| crystal | symmetry | system | method | remark | result | experiment |
|---|---|---|---|---|---|---|
| cinnabar mercuric telluride | - | - | r²SCAN | - | bulk modulus B 14 GPa | HgTe (F-43m): bulk modulus 47.59 GPa |
| 2H-aluminum nitride | - | (0001) in-plane biaxial strain of -0.5% | MACE-MPA-0 (machine-learned potential) | - | mean atomic volume 11 A^3/atom | unstrained AlN (P63mc): volume 10.43 Å³/atom (diffraction) |
| orthorhombic Na2MnFeF7 | Imma, No. 74 | - | r²SCAN | - | net magnetization 0.0 μB/atom | - |
| K2Cd3Ga3 | R3m | - | PBEsol | - | formation enthalpy 0.1 eV/atom | - |
| rhombohedral LaYAl2O6 | R32, No. 155 | (0001) in-plane biaxial strain of -0.5% | PBE | without LO-TO splitting | highest phonon wavenumber at q = 0 (without LO–TO splitting) 738 cm⁻¹ | - |
| orthorhombic TiNbO4 | Pmn21, No. 31 | - | HSEsol | - | computed band gap Eg 0.0 eV | - |
| trigonal PdNiSn2 | P-3m1, No. 164 | - | PBE | - | unit-cell edge length a 4.055 Å; unit-cell edge length c 5.349 Å; mass per unit volume 8.776 g/cm^3; average nearest-neighbour interatomic distance 2.647 Å | - |
| tetragonal MgZnO2 | P-4m2, No. 115 | biaxially strained by +1% in the (001) plane, cell otherwise fixed | rigid-ion Morse (force field) | without LO-TO splitting | highest phonon wavenumber at q = 0 (without LO–TO splitting) 586 cm⁻¹ | - |
| tetragonal zirconium oxide | - | (100) in-plane biaxial strain of -1.5% | mBJ | - | computed direct band gap 4.987 eV | ZrO2 (tetragonal, P42/nmc): smallest direct gap 5.87 eV (film, nanostructure, 5 nm layers in Al2O3 nanolaminate, Al2O3 absorption subtracted, optical transmission and reflection) |
| hexagonal ferrous sulfide | P63/mmc, No. 194 | - | PBEsol | - | mean atomic volume 12 A^3/atom | volume 14.47 Å³/atom (diffraction) |
| MoO3 | - | sheet, -1.6% biaxial strain in its plane | TPSS | - | computed direct band gap 2.590 eV | - |
| cubic strontium titanium oxide | Pm-3m, No. 221 | ε_[111] = +0.5%, uniaxial | PBEsol | without LO-TO splitting | highest phonon wavenumber at q = 0 (without LO–TO splitting) 533 cm⁻¹ | unstrained SrTiO3 (cubic perovskite, Pm-3m): highest zone-centre phonon 546 cm⁻¹ (earlier experimental reports) |